Compound; Symmetry; Case; Functional; Remark; Result; experimental value
minrecordite CaZnC₂O₆; -; -; r²SCAN+rVV10; -; volume 10.6 Å³ per atom; -
Li₃OCl(210); #221; -; DFT (r2SCAN); -; surface energy 0.71 J/m²; -
Mn3Co20B6; Fm-3m; -; DFT (r2SCAN); -; magnetic moment 1.30 μB per atom; Mn3Co20B6 (alloy, Fm-3m): saturation moment per atom 0.6931 μB (6 K, SQUID magnetometry)
Bi-V; -; -; DFT (r2SCAN); -; volume 31.1 Å³ per atom; Bi (R-3m): volume 34.99 Å³/atom (4 K, diffraction)
K₂S₂; #189; -; r²SCAN+rVV10; -; formation energy -1.12 eV per atom; formation enthalpy -432 kJ/mol (powder, 298.15 K, National Bureau of Standards selected value from evaluated thermochemical measurements)
TiIn₂O₅; #62; -; DFT (r2SCAN); -; "shear modulus 81 GPa; Young's modulus 213 GPa"; -
double perovskite WMnBa₂O₆; -; -; r²SCAN+U; -; "gain of the lowest order found, collinear or not, over the try's own 0.0 meV per magnetic atom; gain of a non-collinear order with the crystal held 0.0 meV per magnetic atom; gain of a non-collinear order over the lowest collinear one 0.0 meV per magnetic atom; gain of a non-coplanar order over the lowest flat or collinear one 0.0 meV per magnetic atom; lead of the lowest order, collinear or not, over parallel spins 8 meV per magnetic atom; magnetisation with spins free to turn 0.00 T"; -
MgLi₂Cl₄; #74; -; r²SCAN+rVV10; -; magnetic moment 0.00 μB per atom; -
La2Pt; P4/mmm; -; DFT (r2SCAN); the magnetic order is undecided; magnetic moment 0.06 μB per atom; -
D022 Pt₃V(111); -; -; DFT (r2SCAN); -; surface energy 2.14 J/m²; -
klockmannite CuSe; -; -; DFT (r2SCAN); -; "density 5.95 g/cm³; energy above competing phases 22 meV/atom; cohesive energy 3.39 eV/atom; states at Fermi level 0.29 per eV per atom"; density 5.99 g/cm³ (298 K), cohesive energy 603 kJ/mol (heats of formation)
SrMg2(PO4)2; P-3; -; DFT (r2SCAN); -; formation energy -2.93 eV per atom; -
OsEu₂H₆; #225; -; DFT (r2SCAN); -; "density 7.87 g/cm³; energy above competing phases -209 meV/atom; cohesive energy 3.61 eV/atom"; -
SrNi4O8; R-3m; (01-18) surface; r²SCAN+U; -; surface energy 0.89 J/m²; -
PtTi₃N; #221; -; DFT (r2SCAN); -; "shear modulus 113 GPa; Young's modulus 289 GPa"; -
Al₂BeSiN₄; #7; -; DFT (r2SCAN); -; volume 9.3 Å³ per atom; -